Mg₃BiN (space group P6₃/mmc, no. 194) / DFT-r2SCAN / minimum swap energy ΔE_swap over pairs of unlike atoms: 4.61 eV
NaV₁₁S₂ (space group P4/mmm, no. 123) / DFT-r2SCAN / cell volume per atom: 14.0 Å3/atom
Ta₃C₂S₂ (space group P-3m1, no. 164) / DFT-r2SCAN / rigidity modulus: 51 GPa / Young's modulus: 125 GPa
Ta₈SeS (space group C2/m, no. 12) / DFT-r2SCAN / D_calc: 13.85 g/cm^3 / energy above the lowest-energy combination of other phases: 29 meV per atom / cohesive energy: 7.27 eV atom⁻¹ / Fermi-level density of states: 0.69 per eV per atom
CdGa39N40 (space group I-4), neutral N vacancy / DFT-r2SCAN / change in total supercell magnetisation on introducing a vacancy: 0.00 μ_B
TmV17B36 (space group P6/mmm) / DFT-r2SCAN (remark: 4f moments left out) / total magnetic moment per atom: 0.00 μB per atom
ramsdellite titanium dioxide (space group Pnma, no. 62) / DFT-r2SCAN / B0: 89 GPa [observed: bulk modulus = 309 GPa (quasi-hydrostatic compression in a laser-heated diamond anvil cell)]
Ru₂ZnSn (space group P4/mmm, no. 123), (1 0 1) surface plane / r2SCAN+rVV10 / surface energy: 1.97 J/m²
BaNbO₃ (space group P6₃/mmc, no. 194) / DFT-r2SCAN / ΔHf: -3.08 eV atom⁻¹
La₁₅Cu₁₆PdO₄₈ (space group Cm, no. 8) / r2SCAN+U / D_calc: 7.09 g/cm^3 / energy above the lowest-energy combination of other phases: 60 meV per atom
Be11NiSe12 (space group Fdd2) / HSEsol / theoretical band-gap energy: 1.02 eV
Cd₁₀P₂O₄S₉F₄ (space group I-4, no. 82), (0 0 1) surface plane / HSE06, as a correction to r2SCAN+rVV10 / ionization energy (HSE06): 8.04 eV / E_vac − EC (HSE06): 5.73 eV
NaGdGe₃₈Se₈S₃₂ (space group P-1, no. 2) / DFT-r2SCAN (remark: the magnetic order is undecided) / largest atom-resolved magnetic moment: 6.96 μ_B / Js: 0.05 T / ferromagnetic stabilization energy relative to the lowest competing magnetic order: 0.0 meV per magnetic atom
HoIrSi (space group Pnma, no. 62), V_Ho[0], Ho-rich / DFT-r2SCAN / ΔEf: 3.86 eV
Al₂WO₆ (space group P-31m, no. 162) / DFT-r2SCAN / D_calc: 6.63 g/cm^3 / energy above the lowest-energy combination of other phases: 32 meV per atom / cohesive energy: 6.40 eV atom⁻¹
BaLa2Ru2Ge2O (space group P4/nmm) / DFT-r2SCAN / ΔHf: -1.22 eV atom⁻¹
OsInGa₂ (space group Pmn2₁, no. 31) / r2SCAN+rVV10 / D_calc: 9.58 g/cm^3 / energy above the lowest-energy combination of other phases: 16 meV per atom / cohesive energy: 4.51 eV atom⁻¹
layered perovskite Ca₃Ti₂O₇, start: r²SCAN / G0W0 from r2SCAN / minimum direct G0W0 band gap (r2SCAN starting point): 4.53 eV / offset of the smallest direct gap above the band gap in G0W0 starting from r2SCAN: 0.06 eV [observed: band gap = 3.94 eV (single crystal, 300 K, optical absorption)]
Ga7TcSi8O28 (space group P1) / DFT-r2SCAN / D_calc: 4.34 g/cm^3 / energy above the lowest-energy combination of other phases: 129 meV per atom / cohesive energy: 5.68 eV atom⁻¹
ZrNiBi (space group F-43m, no. 216) / DFT-r2SCAN / rigidity modulus: 45 GPa / Young's modulus: 120 GPa
Sc₂BiO (space group P4/nmm, no. 129) / DFT-r2SCAN / E_surf for the lowest-energy termination of the most easily formed face: 0.53 J/m² / work function Φ for the most stable facet and termination: 3.23 eV
BaSc₂TiRu₂Ge (space group P4/nmm, no. 129) / DFT-r2SCAN / rigidity modulus: 37 GPa / Young's modulus: 93 GPa
Mg₂ZnBeSe₄ (space group I-4, no. 82), (1 1 0) surface plane / DFT-r2SCAN / surface energy: 0.50 J/m²
Ra₂P₂S₆ (space group P31m, no. 157) / r2SCAN+rVV10 / B0: 26 GPa